We ran DFT-r2SCAN on La8CoIn2 (C2/m) and found that its volume is 31.2 Å³ per atom. When C22H16N2O12 (P-1) is calculated with r2SCAN+rVV10, the volume is 9.1 Å³ per atom. We ran DFT-r2SCAN on TaMnIr2 (P4/mmm) and found that its volume is 14.8 Å³ per atom. We ran DFT-r2SCAN on Ca2IrPt3Al4 (P-4m2) and found that its volume is 18.4 Å³ per atom. We ran DFT-r2SCAN on Fe8Sn2B3 (Pmmn) and found that its volume is 11.6 Å³ per atom. When TiNiIn (P63/mmc) is calculated with DFT-r2SCAN, the volume is 15.6 Å³ per atom. We ran DFT-r2SCAN on La3Ni (P21/m) and found that its volume is 31.0 Å³ per atom. When NH4Y(C2O4)(SO4)·H2O (P21/c) is calculated with r2SCAN+rVV10, the volume is 9.3 Å³ per atom. We ran DFT-r2SCAN on TiTaAlC (P-3m1) and found that its volume is 14.1 Å³ per atom. We ran DFT-r2SCAN on Nb2Ni3Pt4 (C2/m) and found that its volume is 14.1 Å³ per atom. When Ti5Co4In (P4/mmm) is calculated with DFT-r2SCAN, the volume is 14.5 Å³ per atom. We ran DFT-r2SCAN on Sc5AsSe5 (C2/m) and found that its volume is 21.9 Å³ per atom. When C10H11BrO2 (P21) is calculated with r2SCAN+rVV10, the volume is 9.4 Å³ per atom. Experimentally, it has a volume of 10.04 Å³/atom (100 K, diffraction). We ran DFT-r2SCAN on KLa9Si6O26 (P3) and found that its volume is 14.2 Å³ per atom. When SrPdAl6 (P4/mmm) is calculated with DFT-r2SCAN, the volume is 20.0 Å³ per atom. When Y2Au3Sn (Pmm2) is calculated with DFT-r2SCAN, the volume is 22.4 Å³ per atom. When Lu3Pd5 (Cmcm) is calculated with DFT-r2SCAN, the volume is 18.5 Å³ per atom. We ran DFT-r2SCAN on RbRu(SO4)2 (C2/m) and found that its volume is 14.4 Å³ per atom. When C5H7ClN2NiO4 (Pna21) is calculated with r2SCAN+rVV10, the volume is 10.5 Å³ per atom. Measurements on it find a volume of 11.03 Å³/atom (293 K, diffraction). When Ca3YRh8 (R3m) is calculated with DFT-r2SCAN, the volume is 17.6 Å³ per atom. We ran r2SCAN+rVV10 on Ag2CdSnS4 (Pm) and found that its volume is 24.4 Å³ per atom. We ran r2SCAN+rVV10 on LiTlPbCl6 (P-31c) and found that its volume is 26.0 Å³ per atom. When C7H7Br (P21) is calculated with r2SCAN+rVV10, the volume is 10.4 Å³ per atom. When it is measured, the volume is 11.23 Å³/atom (150 K, diffraction). We ran DFT-r2SCAN on SrAu2Si2 (I4/mmm) and found that its volume is 20.6 Å³ per atom. In experiments on it, the volume is 19.36 Å³/atom (diffraction). When BaPdAgGe2 (I-4m2) is calculated with DFT-r2SCAN, the volume is 22.0 Å³ per atom. When Na2CaPbBr6 (R3) is calculated with r2SCAN+rVV10, the volume is 31.4 Å³ per atom. When Pt3Zn (Cmmm) is calculated with DFT-r2SCAN, the volume is 14.8 Å³ per atom. Experimentally, Pt3Zn (Pm-3m) has a volume of 14.75 Å³/atom (diffraction). We ran DFT-r2SCAN on V5Se2S6 (C2/m) and found that its volume is 18.3 Å³ per atom. We ran DFT-r2SCAN on FePd2Ag (R3m) and found that its volume is 14.9 Å³ per atom. When lanthanum nickel carbide (LaNiC2) (Cc) is calculated with DFT-r2SCAN, the volume is 13.8 Å³ per atom. We ran DFT-r2SCAN on pyrite-type gold diantimonide and found that its volume is 25.4 Å³ per atom. In experiments on it, the volume is 24.60 Å³/atom (diffraction). When SmPtGe2 (Immm) is calculated with DFT-r2SCAN, the volume is 19.8 Å³ per atom.